| crystal | space group | system | method | remark | result | observed |
|---|---|---|---|---|---|---|
| Na3InI2Cl4 | P-1 | - | hybrid DFT (HSE06) | - | calculated band gap 3.08 eV | - |
| BaLaPt2Zn2 | P-3m1 | - | DFT-PBEsol | - | shear modulus (Hill average) 14.99 GPa; Young's modulus (Hill average) 41.95 GPa; elastic constant C11 106.4 GPa; elastic constant C12 86.08 GPa; elastic constant C13 51.52 GPa; elastic constant C33 70.59 GPa | - |
| Heusler Co2FeSi | - | biaxially strained by +2.25% in the (001) plane | DFT (r2SCAN) | without LO-TO splitting | highest zone-center phonon 324 cm-1 | - |
| cubic SbTi3 | - | - | DFT-PBEsol | - | lowest optical phonon at the zone centre (negative if imaginary) 97.62 cm⁻¹ | - |
| Br3ClCs4 | Pm-3m | - | hybrid DFT (HSE06) | - | calculated band gap 5.55 eV | - |
| CdF6Si | R-3 | - | hybrid DFT (HSE06) | - | lowest optical phonon at the zone centre (negative if imaginary) 95.63 cm⁻¹ | - |
| CdHgMn2Te4 | P3m1 | on the lattice of CdHgZn2Te4 | DFT (r2SCAN) | - | largest spin moment on one atom 4.565 μB | - |
| CdF6Ir | R-3 | - | DFT (r2SCAN) | without LO-TO splitting | highest zone-center phonon 627 cm-1 | - |
| CoGeMn2 | F-43m | ε_[001] = -1.5%, uniaxial | CHGNet 0.3.0 (machine-learned potential) | - | lowest optical phonon at the zone centre (negative if imaginary) -50.67 cm⁻¹ | - |
| Cu2SnTe3 | Imm2 | at 6 GPa | DFT (r2SCAN) | - | lowest optical phonon at the zone centre (negative if imaginary) 39.30 cm⁻¹ | - |
| marcasite-type FeSe2 | Pnnm | at p = 2 GPa | DFT (r2SCAN) | - | lattice constant a 4.758 Å; lattice constant b 5.731 Å; lattice constant c 3.564 Å; density 7.307 g/cm³; mean distance to the nearest neighbour 2.348 Å; shortest distance from Fe to its first shell of neighbours 2.348 Å | FeSe2 (Pnnm): a = 4.801, b = 5.787, c = 3.586 Å (single crystal, on the paper's own axes); FeSe2 (ferroselite, Pnnm) at ambient pressure: density = 7.134 g/cm³ (298 K, X-ray cell volume) |
| FNTh | R-3m | biaxially strained by +0.75% in the (0001) plane | DFT-PBEsol | - | volume 15.5 Å³/atom | - |
| Li2SSc2Te3 | C2 | using the Li2In2STe3 cell parameters | DFT-PBEsol | - | static dielectric constant 8.7 | - |
| zinc-blende MgSe | F-43m | +2.4% equibiaxial strain in (111), other strain components zero | r2SCAN+D3(BJ) | - | calculated smallest direct gap 3.095 eV | unstrained MgSe (zinc blende, F-43m): band gap = 4.05 eV (300 K) |
| Br2CsI4In2Y | P1 | - | optB86b-vdW | doubtful: it includes the strain energy of another functional's geometry | formation energy -1.45 eV/atom | - |
| AsCu6N | Fm-3m | - | DFT (r2SCAN) | doubtful: the cell and its end members may not have kept one structure | energy of mixing from Cu3N and Cu3As in the Pm-3m structure 12.37 meV/atom | - |